Computed values

compound; space group; case; functional; remark; result; experiment
Nb6PdSb; Pm-3, No. 200; -; DFT-r2SCAN; -; ΔEf -0.18 eV atom⁻¹; -
MgIn3; R-3m, No. 166; -; DFT-PBE; -; "ρ_calc 5.98 g/cc; E_compound − E_competing phases 15 meV atom⁻¹; crystal binding energy relative to isolated atoms 2.14 eV atom⁻¹; total DOS at the Fermi energy 0.45 per eV per atom"; -
rhombohedral Bi; R-3m, No. 166; -; r2SCAN+rVV10; -; ΔEf 0.00 eV atom⁻¹; -
RbGe3NbO9; P-6c2, No. 188; -; DFT-r2SCAN; -; volume per atom 15.8 Å³/atom; volume 15.52 Å³/atom (diffraction)
TlCrS2; R-3m; -; r2SCAN+rVV10; -; volume per atom 20.4 Å³/atom; TlCrS2 (R3m): volume 19.80 Å³/atom (diffraction)
BaPd2As2; P4/nmm, No. 129; -; DFT-r2SCAN; -; net magnetic moment μ 0.00 Bohr magnetons per atom; -
Na3Ta6W8H15; I4/mmm, No. 139; -; DFT-r2SCAN; -; volume per atom 11.0 Å³/atom; -
K3Mo2Cl9; R3; -; DFT-r2SCAN; -; ΔEf -1.69 eV atom⁻¹; -
SrCoZnIn4; P4/mmm; -; DFT-r2SCAN; -; ΔEf -0.13 eV atom⁻¹; -
Cs2HfF6; Fm-3m; gap: HSE06; the Bethe-Salpeter equation (on r2SCAN's bands); -; "S1 exciton binding energy (BSE) 3.428 eV; energy offset ΔE of the lowest optically bright exciton from the lowest singlet state 91 meV; total oscillator strength of the first bright excitonic transition 0.62 per nm³; oscillator strength of the first bright exciton along its strongest polarization direction 0.6 per nm³; singlet–triplet energy gap ΔEST 360.3 meV"; -
BaNiN; Pnma, No. 62; -; r2SCAN+rVV10; -; "ρ_calc 5.82 g/cc; crystal binding energy relative to isolated atoms 4.57 eV atom⁻¹; total DOS at the Fermi energy 0.11 per eV per atom"; -
KMnO2; C2/m, No. 12; bands: r2scan; constrained RPA (on r2SCAN's bands without spin); -; "on-site Coulomb repulsion U in the frontier d bands from constrained RPA 4.8 eV; JH (cRPA, frontier d bands) 0.49 eV; U/W (cRPA, frontier d bands) 2.08; ratio of the intersite electron-transfer energy cost to the hopping-induced orbital broadening 5.05"; -
Ba3Lu2O6; I4/mmm, No. 139; -; DFT-r2SCAN; -; volume per atom 18.0 Å³/atom; -
ZrCo3BeB; P6/mmm, No. 191; NSP calculation; DFT-r2SCAN; -; bulk modulus 216 GPa; -
HfFeCo2; Fm-3m, No. 225; -; DFT-r2SCAN; -; net magnetic moment μ 1.44 Bohr magnetons per atom; -
Ca2Eu2Sb2O; I4/mmm, No. 139; -; DFT-PBE; -; volume per atom 27.6 Å³/atom; -
GdNi3IrB; Cmmm, No. 65; -; DFT-r2SCAN; -; "ρ_calc 11.33 g/cc; E_compound − E_competing phases -10 meV atom⁻¹; crystal binding energy relative to isolated atoms 5.73 eV atom⁻¹; total DOS at the Fermi energy 0.61 per eV per atom"; -
SnF2; I4mm, No. 107; -; optB86b-vdW; -; net magnetic moment μ 0.00 Bohr magnetons per atom; -
ThMnP; Pnma, No. 62; -; DFT-r2SCAN; -; ΔEf -0.86 eV atom⁻¹; -
SrB4O7; C2, No. 5; -; DFT-r2SCAN; -; "rigidity modulus 131 GPa; elastic modulus 313 GPa"; -
MgTa2Rh4Ir4; P4/mmm; -; DFT-PBE; -; volume per atom 15.8 Å³/atom; -
MgMnO2; R-3m, No. 166; -; r2SCAN+U; -; "ρ_calc 4.55 g/cc; E_compound − E_competing phases 18 meV atom⁻¹"; -
Be5(P2O7)F6; C2, No. 5; -; DFT-PBE; -; computed band gap 5.35 eV; -
ErAlSi; Cmcm, No. 63; -; DFT-r2SCAN; 4f moments left out; net magnetic moment μ 0.00 Bohr magnetons per atom; -